Formula; Symmetry; System; observed; Method; Remark; Result
beta-CSi; -; +3% equibiaxial strain in (110); unstrained CSi (3C (zinc blende), F-43m): highest zone-centre phonon 797.5 cm⁻¹ (292 K, FTIR reflectance); GGA-PBEsol; without LO-TO splitting; top zone-centre optical mode 763 1/cm
NaLuO2; I41/amd; +2.25% biaxial strain in the (001) plane, other dimensions held; -; GGA-PBE; -; "elastic strain energy 11.72 meV atom⁻¹; half-trace of the in-plane stress tensor (compression negative) 6.327 GPa"
Rh2O3; R-3c; +3% biaxial strain in the (0001) plane; -; GGA-PBEsol; -; "elastic strain energy 18.19 meV atom⁻¹; half-trace of the in-plane stress tensor (compression negative) 9.290 GPa"
PtSe4Sn; -; 2D form, under an in-plane biaxial strain of +2%; -; optB88-vdW; -; "elastic strain energy 8.379 meV atom⁻¹; mean in-plane 2D stress (positive = tensile) 1.532 N/m"
S6SnZn5; P3m1; -; -; GGA-PBEsol; -; heat of formation -0.69 eV per atom
W3MoO12; Pmm2; +1.6% biaxial strain in the (001) plane; -; GGA-PBEsol; -; lowest optical-branch frequency at the BZ center (negative for an imaginary mode) -293.7 1/cm
Fe13Pd7Rh6; R-3; -; -; GGA-PBE; -; "cell parameter a 15.40 Å; unit cell dimension c 5.208 Å"
GePtS2Se2; P3m1; +3% equibiaxial strain in (0001); -; PBE+rVV10L; doubtful: the average over energy may be far from the value at the Fermi level itself, and can even change the other way; electronic DOS in a window of about ±0.4 eV centered on the Fermi energy 0.212 states/eV per atom
AlGaNP; P-6m2; -; -; SevenNet-0 (machine-learned potential); -; lowest optical-branch frequency at the BZ center (negative for an imaginary mode) -324.3 1/cm
C4Ta5Ti3; P3m1; (0001) in-plane biaxial strain of -3%, no out-of-plane cell relaxation; -; GGA-PBE; -; calculated VBM–CBM gap 0.00 eV
CoNi3Si4; Pm; uniaxially strained by +3% along [010]; -; GGA-PBEsol; -; calculated VBM–CBM gap 0.00 eV
Al2GaN4Sc; Pm; (001) in-plane biaxial strain of +1.6%, no out-of-plane cell relaxation; -; HSE; -; calculated VBM–CBM gap 4.14 eV